| Crystal | Symmetry | experimental value | Method | Remark | V/N [Å³ per atom] |
|---|---|---|---|---|---|
| V-Al compound V4Al3 | I4/mmm | - | PBEsol | - | 14.0 |
| Zr3NbTe8 | R-3m | - | rVV10 | - | 31.3 |
| niobium chromium iron boride (Nb4CrFeB4) | P4/m | - | r2SCAN | - | 11.4 |
| Pd-Au-In compound Pd6AuIn5 | Immm | - | r2SCAN | - | 17.3 |
| InZnPO | Pmc21 | - | PBEsol | - | 17.6 |
| tungsten nickel phosphide (WNiP) | P-62m | - | PBEsol | - | 12.1 |
| tantalum aluminum silicide (Ta4AlSi) | I422 | - | r2SCAN | - | 16.5 |
| Ni-Cu-Al compound NiCuAl2 | Fm-3m | - | PET-OMat-S (machine-learned potential) | - | 12.5 |
| NbSe2Br2 | C2/m | volume 25.58 Å³/atom (293 K, diffraction) | PET-OMAD-S+D3(BJ) (machine-learned potential) | doubtful: it relaxed to a cell whose proportions differ from the given one's by over 8% | 22.9 |
| Sc-Pt-Ag compound Sc3Pt2Ag3 | P-62m | - | r2SCAN | - | 18.9 |
| ordered Sn0.5SiGe1.5C | Pmm2 | - | PET-OMat-S (machine-learned potential) | - | 16.5 |
| CuGdOSe | P4/nmm | - | SevenNet-0 (machine-learned potential) | - | 17.0 |
| BiSbAsP | P1 | - | PBEsol | - | 25.1 |
| Ca2AgIn | Fm-3m | - | MACE-MPA-0 (machine-learned potential) | - | 27.9 |
| yttrium ruthenium indium germanide (Y3RuIn3Ge2) | P-62m | - | PBEsol | - | 21.5 |
| indium sulfide (In2S3) | Fddd | In2S3 (R-3c): volume 21.83 Å³/atom (diffraction) | PET-OMAD-S (machine-learned potential) | - | 22.6 |
| Sc4GeBiTe2 | P2/m | - | PET-MAD-S 1.6 (machine-learned potential) | - | 25.0 |
| Ba-Ag-Pd-Zn compound Ba2Ag3PdZn4 | C222 | - | PBEsol | - | 21.8 |
| Ti-Pt compound Ti3Pt | Pm-3n | volume 15.91 Å³/atom (diffraction) | MACE-MPA-0 (machine-learned potential) | - | 15.9 |
| CrV3Nb2W2C6 | Pm | - | r2SCAN | - | 10.6 |
| K4Au2PBi | Amm2 | - | PBEsol | - | 31.2 |
| Sr3Bi2 | P-3m1 | - | r2SCAN | - | 40.9 |
| Mg-Hf-Pt-Bi compound MgHfPt2Bi2 | I-42d | - | PBEsol | - | 22.4 |
| BiRa2Sb3O12 | C2 | - | r2SCAN | - | 16.9 |
| Co-Cu compound CoCu8 | Immm | - | MACE-MPA-0 (machine-learned potential) | - | 11.9 |
| Sb4SiSe2S6 | R3m | - | PBEsol | - | 26.0 |
| CdHg3Te4 | Amm2 | - | MACE-MPA-0+D3(BJ) (machine-learned potential) | - | 37.3 |
| ordered Hf0.75Ti0.25Se2 | R-3m | - | rev-vdW-DF2 | - | 24.8 |
| ScSbSe3 | P21/m | - | r²SCAN+D3(BJ) | - | 26.2 |
| VNi6In | P4/mmm | - | PBEsol | - | 11.6 |
| yttrium scandium indium nitride (Y3Sc2InN6) | C2/m | - | r2SCAN | - | 13.3 |
| iron cobalt boride (FeCo2B) | Pna21 | - | PBEsol | - | 9.1 |